How well do first-principles methods describe Eu2Zn2P3 (C2/m)?

Volume
- calculated, r²SCAN+rVV10: 20.39 Å³/atom
- calculated, r²SCAN: 20.72 Å³/atom
- calculated, PBE: 20.77 Å³/atom
- calculated, PBE+U: 21.64 Å³/atom
- lab: 21.38 Å³/atom (200 K, diffraction)